Simulation summary

WMo3S8 in Imm2, +1.2% biaxial strain in the (010) plane | MACE-MPA-0+D3(BJ) (machine-learned potential) | cell volume per atom: 18.2 Å^3/atom
GeSiO₄ in Cc, -2.4% biaxial strain parallel to (001) | PET-MAD-S 1.6 (machine-learned potential) | E_strain: 3.808 meV per atom | average in-plane normal stress (+ tensile, − compressive): -1.685 GPa
Pb₂SSe in Pmm2 | PET-OMat-S (machine-learned potential) | cell volume per atom: 28.8 Å^3/atom
Ta₆C₅ in C2/m | DFT (r2SCAN) | ρ: 14.39 g/cm³ | mean nearest-neighbour (NN) spacing: 2.156 Å | lattice parameter a: 5.453 Å | unit-cell edge length b: 9.455 Å | c lattice constant: 5.447 Å | conventional-cell β: 109.7 °
ZnMgTe₂ in P3m1, cell parameters taken from MgMnTe₂ | DFT-PBEsol | mean nearest-neighbour (NN) spacing: 2.712 Å | average Zn-site bond length (4 nearest neighbors): 2.708 Å
ZnPbSe₂ in R3m, external pressure of 3 GPa | DFT-PBEsol | cell volume per atom: 27.1 Å^3/atom
NbPCl in P-6m2, at 1.5 GPa | PBE+D3(BJ) | lattice parameter a: 3.233 Å | c lattice constant: 23.73 Å | ρ: 4.927 g/cm³ | mean nearest-neighbour (NN) spacing: 2.490 Å | minimum first-shell distance around Nb: 2.427 Å | longest Nb bond length in the first coordination shell: 2.538 Å
Mg₃PbSe₂Te₂ in R3m | DFT (r2SCAN) (remark: doubtful: it includes the strain energy of another functional's geometry) | E_f: -1.02 eV per atom
K2ClF in P4/mmm | DFT (LDA) (remark: without LO-TO splitting) | highest Γ-point phonon frequency: 251 1/cm
Ga₃InSe₄ in P3m1 | SevenNet-0+D3(BJ) (machine-learned potential) | elastic stiffness c44: 8.23 GPa | Poisson's ratio (Hill): 0.288
MoWS₃Te in P2₁/m | DFT (LDA) (remark: doubtful: it includes the strain energy of another functional's geometry) | E_f: -0.81 eV per atom
Hf₄CN₃ in Pm-3m, external pressure of 7.5 GPa | PET-OMat-S (machine-learned potential) | cell volume per atom: 11.5 Å^3/atom
rock-salt SnAs in Fm-3m | r²SCAN+D3(BJ) | elastic stiffness c44: 28.31 GPa
In₂Sc₅YN₈ in R3m | r²SCAN+D3(BJ) | calculated minimum vertical band gap: 1.672 eV
alpha-Ti in P63/mmc, -0.8% biaxial strain in the (10-10) plane | PET-MAD-S 1.6 (machine-learned potential) | cell volume per atom: 17.3 Å^3/atom; vs lab value: unstrained Ti (P63/mmc): volume = 17.66 Å³/atom (diffraction)
AlPdZn₂ in F-43m | DFT-PBEsol | cell volume per atom: 14.1 Å^3/atom